DFT results

r2SCAN run on HgPb2S5Sn2 [Cm], Cm site ordering, fraction of unlike pairs = 14% finished: lattice constant a = 7.345 Å, unit-cell parameter b = 4.200 Å, unit-cell parameter c = 16.77 Å, mass density = 6.504 g cm⁻³, mean nearest-neighbour distance = 2.653 Å
r2SCAN run on CdTiO3 [Pnma], -1.6% uniaxial strain along [001] finished: lattice constant a = 5.472 Å, unit-cell parameter b = 7.669 Å, unit-cell parameter c = 5.237 Å, mass density = 6.294 g cm⁻³, mean nearest-neighbour distance = 2.022 Å, minimum distance from Ti to its nearest neighbors = 1.961 Å; vs measured: CdTiO3 (Pnma): a = 5.421, b = 7.618, c = 5.305 Å (X-ray diffraction, on the paper's own axes); unstrained CdTiO3 (orthorhombic, Pnma): density 6.5 g/cm³ (298 K)
r2SCAN run on CaInRh [Pnma] finished: lattice constant a = 7.274 Å, unit-cell parameter b = 4.364 Å, unit-cell parameter c = 8.240 Å, mass density = 6.547 g cm⁻³, mean nearest-neighbour distance = 2.843 Å; vs measured: a = 7.3, b = 4.331, c = 8.288 Å (cell quoted from ICSD entry 410841, on the paper's own axes)
PBEsol run on CoCu2 [P-3m1], (0001)-plane biaxial strain: -3% finished: lattice constant a = 2.403 Å, unit-cell parameter c = 6.329 Å, mass density = 9.755 g cm⁻³, mean nearest-neighbour distance = 2.403 Å, minimum distance from Cu to its nearest neighbors = 2.403 Å, longest Cu–X distance (X = first-shell neighbor) = 2.543 Å
PBEsol run on Fe3Al [Fm-3m], +1% biaxial strain in the (111) plane finished: lattice constant a = 5.692 Å, mass density = 7.008 g cm⁻³, mean nearest-neighbour distance = 2.440 Å, minimum distance from Al to its nearest neighbors = 2.444 Å, longest Al–X distance (X = first-shell neighbor) = 2.471 Å, strain component in the direction normal to (111) = -0.417 %; vs measured: unstrained Fe3Al (Fm-3m): density 6.7 g/cm³; unstrained Fe3Al (face-centred cubic, Fm-3m): a = 5.78 Å
HSE06+D3 run on C12H10Cl2ZnN2O4 [P-1], +3% [100] uniaxial strain finished: lattice constant a = 3.713 Å, unit-cell parameter b = 6.536 Å, unit-cell parameter c = 13.94 Å, mass density = 1.920 g cm⁻³, mean nearest-neighbour distance = 1.254 Å, minimum distance from O to its nearest neighbors = 1.015 Å
r2SCAN run on AlB5V4 [Amm2] finished: lattice constant a = 2.955 Å, unit-cell parameter b = 3.017 Å, unit-cell parameter c = 21.31 Å, mass density = 4.979 g cm⁻³, mean nearest-neighbour distance = 2.031 Å, minimum distance from V to its nearest neighbors = 2.166 Å
r2SCAN run on CdF6Hf [P4/mmm], (001)-plane biaxial strain: -0.75% finished: lattice constant a = 4.158 Å, unit-cell parameter c = 8.897 Å, mass density = 4.371 g cm⁻³, mean nearest-neighbour distance = 2.013 Å, minimum distance from F to its nearest neighbors = 1.904 Å, longest F–X distance (X = first-shell neighbor) = 2.079 Å
r²SCAN+rVV10 run on Br4Mo [C2/m] finished: lattice constant a = 12.19 Å, unit-cell parameter b = 6.929 Å, unit-cell parameter c = 8.613 Å, mass density = 5.080 g cm⁻³, mean nearest-neighbour distance = 2.506 Å, β (conventional cell) = 131.7 °
r2SCAN run on GaNiSe2 [P-4m2] finished: lattice constant a = 3.832 Å, unit-cell parameter c = 5.674 Å, mass density = 5.707 g cm⁻³, mean nearest-neighbour distance = 2.352 Å, minimum distance from Ga to its nearest neighbors = 2.454 Å, longest Ga–X distance (X = first-shell neighbor) = 2.454 Å
HSE06 run on As4Ga3In5P4 [Cm] finished: lattice constant a = 13.56 Å, unit-cell parameter b = 8.200 Å, unit-cell parameter c = 9.851 Å, mass density = 5.042 g cm⁻³, mean nearest-neighbour distance = 2.469 Å, β (conventional cell) = 133.5 °
PBEsol run on AlFe14Sn [Cmmm], (010)-plane biaxial strain: +2% finished: lattice constant a = 5.933 Å, unit-cell parameter b = 7.879 Å, unit-cell parameter c = 8.129 Å, mass density = 8.106 g cm⁻³, mean nearest-neighbour distance = 2.441 Å, minimum distance from Al to its nearest neighbors = 2.466 Å
r2SCAN run on W3MoO12 [Pmm2], -0.5% biaxial strain in the (010) plane finished: lattice constant a = 5.284 Å, unit-cell parameter b = 10.67 Å, unit-cell parameter c = 3.959 Å, mass density = 6.245 g cm⁻³, mean nearest-neighbour distance = 1.820 Å, minimum distance from Mo to its nearest neighbors = 1.709 Å
r2SCAN run on Ir3RuO8 [Immm], +3% uniaxial strain along [100] finished: lattice constant a = 6.486 Å, unit-cell parameter b = 6.286 Å, unit-cell parameter c = 6.283 Å, mass density = 10.45 g cm⁻³, mean nearest-neighbour distance = 1.951 Å, minimum distance from Ru to its nearest neighbors = 1.945 Å
r2SCAN run on Pd5Zn3 [Cmmm], (010)-plane biaxial strain: +1.5% finished: lattice constant a = 6.952 Å, unit-cell parameter b = 8.072 Å, unit-cell parameter c = 4.134 Å, mass density = 10.43 g cm⁻³, mean nearest-neighbour distance = 2.629 Å, minimum distance from Pd to its nearest neighbors = 2.571 Å
r2SCAN run on Ga5In2P7 [R3m] finished: lattice constant a = 3.941 Å, unit-cell parameter c = 67.91 Å, mass density = 4.335 g cm⁻³, mean nearest-neighbour distance = 2.389 Å, minimum distance from Ga to its nearest neighbors = 2.349 Å, longest Ga–X distance (X = first-shell neighbor) = 2.398 Å
HSE06 run on Bi2O6W [Aea2], (001)-plane biaxial strain: -4.5% finished: lattice constant a = 5.243 Å, unit-cell parameter b = 15.94 Å, unit-cell parameter c = 5.644 Å, mass density = 9.828 g cm⁻³, mean nearest-neighbour distance = 1.963 Å, minimum distance from O to its nearest neighbors = 1.781 Å; vs measured: Bi2O6W (Aea2): a = 5.461 Å (nanostructure, powder XRD, on the paper's own axes); unstrained Bi2O6W (Pca21): density 9.5 g/cm³
r2SCAN run on NiPtW2 [Pmmm] finished: lattice constant a = 2.682 Å, unit-cell parameter b = 3.992 Å, unit-cell parameter c = 5.355 Å, mass density = 18.00 g cm⁻³, mean nearest-neighbour distance = 2.608 Å
PBEsol run on NaO2Tb [R-3m] finished: lattice constant a = 3.409 Å, unit-cell parameter c = 16.55 Å, mass density = 6.400 g cm⁻³, mean nearest-neighbour distance = 2.351 Å
PBEsol run on Li3NaO4 [P1], Cm-ordered (remark: doubtful: the cells may differ in a second way, such as a distortion that only some of them made, so their differences needn't come from the stated change) finished: lattice constant a = 3.629 Å, unit-cell parameter b = 4.345 Å, unit-cell parameter c = 6.001 Å, mass density = 2.196 g cm⁻³, mean nearest-neighbour distance = 1.750 Å
r2SCAN run on Ir4ScTi2V2Y [C222] finished: lattice constant a = 5.920 Å, unit-cell parameter b = 10.34 Å, unit-cell parameter c = 5.931 Å, mass density = 10.07 g cm⁻³, mean nearest-neighbour distance = 2.620 Å, minimum distance from V to its nearest neighbors = 2.469 Å
PBEsol run on Co2Ni3Pt2 [C2/m] finished: lattice constant a = 8.106 Å, unit-cell parameter b = 3.594 Å, unit-cell parameter c = 5.772 Å, mass density = 13.67 g cm⁻³, mean nearest-neighbour distance = 2.523 Å, β (conventional cell) = 98.68 °
r2SCAN run on N7Nb2Ti3V2 [R3m], (0001)-plane biaxial strain: +2.25% finished: lattice constant a = 3.065 Å, unit-cell parameter c = 50.82 Å, mass density = 6.376 g cm⁻³, mean nearest-neighbour distance = 2.119 Å, minimum distance from V to its nearest neighbors = 2.044 Å, longest V–X distance (X = first-shell neighbor) = 2.157 Å
r2SCAN run on Nb5Te4 [I4/m], (001)-plane biaxial strain: -1% finished: lattice constant a = 10.27 Å, unit-cell parameter c = 3.752 Å, mass density = 8.184 g cm⁻³, mean nearest-neighbour distance = 2.801 Å, minimum distance from Nb to its nearest neighbors = 2.785 Å, longest Nb–X distance (X = first-shell neighbor) = 2.997 Å; vs measured: unstrained Nb5Te4 (Ti5Te4 type, I4/m): a = 10.231, c = 3.719 Å
r2SCAN run on wurtzite-derived Mg2N3Sb [Cmc21] finished: lattice constant a = 10.25 Å, unit-cell parameter b = 5.894 Å, unit-cell parameter c = 5.357 Å, mass density = 4.357 g cm⁻³, mean nearest-neighbour distance = 2.008 Å
HSE06 run on Cd4MgS4Te [R3m] finished: lattice constant a = 4.226 Å, unit-cell parameter c = 51.73 Å, mass density = 4.543 g cm⁻³, mean nearest-neighbour distance = 2.549 Å, minimum distance from Cd to its nearest neighbors = 2.531 Å, longest Cd–X distance (X = first-shell neighbor) = 2.832 Å
r²SCAN+rVV10 run on GeS10Sb6 [R-3m] finished: lattice constant a = 3.878 Å, unit-cell parameter c = 92.99 Å, mass density = 4.623 g cm⁻³, mean nearest-neighbour distance = 2.692 Å, minimum distance from Ge to its nearest neighbors = 2.705 Å, longest Ge–X distance (X = first-shell neighbor) = 2.705 Å
r²SCAN+D3(BJ) run on Se3Ti [Cmcm], (010)-plane biaxial strain: +1.2% finished: lattice constant a = 5.373 Å, unit-cell parameter b = 18.45 Å, unit-cell parameter c = 3.591 Å, mass density = 5.314 g cm⁻³, mean nearest-neighbour distance = 2.456 Å, minimum distance from Se to its nearest neighbors = 2.317 Å
PBEsol run on ClHLi2 [R-3m], (0001)-plane biaxial strain: +2% finished: lattice constant a = 3.401 Å, unit-cell parameter c = 15.85 Å, mass density = 1.579 g cm⁻³, mean nearest-neighbour distance = 2.324 Å, minimum distance from Li to its nearest neighbors = 2.277 Å, longest Li–X distance (X = first-shell neighbor) = 2.465 Å
r2SCAN run on La4PdPt3Si4 [P1], Cm order finished: lattice constant a = 6.047 Å, unit-cell parameter b = 6.050 Å, unit-cell parameter c = 7.903 Å, mass density = 8.451 g cm⁻³, mean nearest-neighbour distance = 2.696 Å
HSE06+D3 run on C5H4N2O3Se2 [P-1], at 1.5 GPa finished: lattice constant a = 5.850 Å, unit-cell parameter b = 7.361 Å, unit-cell parameter c = 8.993 Å, mass density = 2.801 g cm⁻³, mean nearest-neighbour distance = 1.247 Å, minimum distance from C to its nearest neighbors = 1.213 Å
r2SCAN run on B2 HfRu [Pm-3m] finished: lattice constant a = 3.225 Å, mass density = 13.84 g cm⁻³, mean nearest-neighbour distance = 2.793 Å, minimum distance from Hf to its nearest neighbors = 2.793 Å, longest Hf–X distance (X = first-shell neighbor) = 2.793 Å; vs measured: a = 3.233 Å (diffraction)